Mo3Ni2N (P4132) by DFT (r2SCAN) => atomic volume 12.0 Å³ per atom [observed: volume = 12.17 Å³/atom (diffraction)]
La2PtZn2 (C2/m) by DFT (r2SCAN) => DOS at E_F 0.84 per eV per atom
Zr5Pb3Ge (P6_3/mcm) by DFT (r2SCAN) => plasma frequency 2.70 eV, Fermi-surface rms average of v_F 3.30 ×10⁵ m/s, ρλ 23.8 ×10⁻¹⁶ Ω m², smallest intraband plasma frequency 2.18 eV, ω_p,max 3.50 eV, figure of merit ρλ along the optimal transport axis 15.5 ×10⁻¹⁶ Ω m²
YBi3Ru4O14 (R-3m) by DFT (r2SCAN) => average Bader charge of Y 2.27 e, average Bader charge of Bi 2.00 e, average Bader charge of Ru 1.87 e, average Bader charge of O -1.12 e
Tl2UGeSe4 (P2/m) by r2SCAN+rVV10 => max. atomic-sphere spin moment m_s 2.00 Bohr magnetons
CoGa3 (P42/mnm) by DFT (r2SCAN) => plasma frequency 2.53 eV, Fermi-surface rms average of v_F 4.38 ×10⁵ m/s, ρλ 34.4 ×10⁻¹⁶ Ω m², smallest intraband plasma frequency 2.50 eV, ω_p,max 2.60 eV, figure of merit ρλ along the optimal transport axis 31.2 ×10⁻¹⁶ Ω m²
Y2Pt3CuAl4 (P-4m2) by DFT (r2SCAN) => DOS at E_F 0.62 per eV per atom
LaPd2Pt3 (P6/mmm) by DFT (r2SCAN) => imaginary dielectric function ε_2 (interband only) at 0.5 eV 57, imaginary dielectric function ε_2 (interband only) at 0.75 eV 25, imaginary dielectric function ε_2 (interband only) at 1 eV 37, imaginary dielectric function ε_2 (interband only) at 1.25 eV 33, imaginary dielectric function ε_2 (interband only) at 1.5 eV 33, imaginary dielectric function ε_2 (interband only) at 2 eV 25